compound  space group  case  method  remark  result  lab value
MgZn3O4 (magnesium zinc oxide)  P21/m  neutral zinc vacancy (site 1 of 3), periodic cell with 32 atoms  HSE06  -  calculated widest band gap in the vicinity of the Fermi level 2.892 eV; calculated occupied-unoccupied gap 0.000 eV; cell spin magnetic moment 2 μ_B; largest on-site spin moment 0.307 μ_B  MgZn3O4 (alloy, P63mc): band gap = 3.83 eV (film, optical absorption)
Bi2SSeCl2  P3m1  antimony substitutional on bismuth (next to 3 Cl and 3 Se), on 1 of 8 sublattice sites  r²SCAN+D3(BJ)  -  ΔE_sub 0.50 eV  -
GdNi2O4 (gadolinium nickel oxide)  I41/a  neutral oxygen vacancy, pure-element reservoirs, 28-atom supercell  r2SCAN  doubtful: it includes the strain energy of another functional's geometry  formation energy E_f 3.43 eV  -
intermetallic MnFeAl2 (100) surface  I-4m2  7.2-Å-thick slab  LDA  -  calculated band-gap energy 0.00 eV  -
Ti10Ga6N (titanium gallium nitride)  P-31m  tin substitutional on titanium (site 1 of 3), on 1 of 20 sublattice sites  SG4  -  DOS within ~0.4 eV of E_F 0.906 states/eV per atom  -
CrMnAs (chromium manganese arsenide)  P4/nmm  zinc substitutional on manganese, on 1 of 8 sublattice sites  HSE06  -  DOS within ~0.4 eV of E_F 0.257 states/eV per atom; spin polarization P close to the Fermi level -22.30 %; cell spin magnetic moment 2.235 μ_B; largest on-site spin moment 3.997 μ_B  -
TiMoSi4 (titanium molybdenum silicide)  C2/m  (001) slab, 14.1-Å-thick slab  r2SCAN  -  calculated band-gap energy 0.00 eV  -
intermetallic SrAu2AgAl2  P-3m1  -  r2SCAN  -  cell volume per atom 21.2 Å³/atom  -
geikielite (MgTiO3)  R-3  Pd substituting for Mg, 1 in 8  r²SCAN+D3(BJ)  -  cell spin magnetic moment 2 μ_B; largest on-site spin moment 1.278 μ_B  -
Cu3Ba2Se2O2 (100) surface  I4/mmm  6.0-Å-thick slab  r2SCAN  -  surface formation energy 0.76 J m⁻²  -
CaIrAl4Si2 (calcium iridium aluminum silicide)  P4/mmm  lead substitutional on silicon, on 1 of 8 sublattice sites  PBEsol  -  DOS within ~0.4 eV of E_F 0.231 states/eV per atom  -
Ti2RhNiSb2  R3m  (11-20) surface, 4.2 Å film  PBEsol+SOC  -  electron affinity (EA) 4.21 eV  -